DFT results

Formula & Space group & experiment & Method & Remark & Formation energy [eV per atom] \\
\hline
dimolybdenum nitride & Pmmn, orthorhombic & Mo2N (I41/amd): formation enthalpy -0.2405 eV/atom (powder, 298 K, combustion calorimetry) & LAK & doubtful: it includes the strain energy of another functional's geometry & -0.30 \\